Computed values

We ran r2SCAN meta-GGA on Nb2Co7 in Fmmm and found that its magnetization M is 1.09 μ_B/atom.
We ran r2SCAN meta-GGA on Sr3Mg2Au3Sn in Amm2 and found that its N(EF) including spin-orbit coupling is 0.58 per eV per atom.
We ran r²SCAN+U on Cs2PbMnF6 in Fm-3m and found that its first-neighbor distance r(Mn–F) is 2.13 angstrom, its first-neighbor distance r(Pb–F) is 2.44 angstrom and its first-neighbor distance r(Cs–F) is 3.23 angstrom.
We ran r²SCAN+rVV10 on LZC in P-31c and found that its V/N is 22.3 Å^3/atom.
We ran HSE06 hybrid DFT on Rb2PdC2 in P-3m1 and found that its calculated band gap is 2.42 eV. In the lab, Rb2PdC2 (P-3m1) shows an optical gap of 2.77 eV (at the absorption edge's inflection point, at an unstated temperature, by diffuse reflectance, on a powder).
When BaSiSe3 in P2_1/c is calculated with r2SCAN meta-GGA, the non-SOC r2SCAN band gap is 2.67 eV.
We ran HSE06 hybrid DFT on ZnVF5 in P2_1/c and found that its calculated band gap is 3.61 eV.
When Nb5AlSn2 in I4/mcm is calculated with r2SCAN meta-GGA, the real part of the relative permittivity at 633 nm is 2.2 and the ε″(633 nm) is 23.
When K2BaFeO4 in I-4 is calculated with r²SCAN+U, the magnetization M is 0.00 μ_B/atom.
When HfZrNiSi2 in C2/m is calculated with r2SCAN meta-GGA, the N(EF) including spin-orbit coupling is 0.60 per eV per atom and the SOC-corrected cohesive energy is 6.03 eV/atom.
We ran r²SCAN+rVV10 on RbKReBr6 in P-31c and found that its size of the spin moment per rhenium atom with spin-orbit interaction included is 1.92 μ_B.
When Zr6PdP2 in P-62m is calculated with r2SCAN meta-GGA, the N(EF) is 0.73 per eV per atom.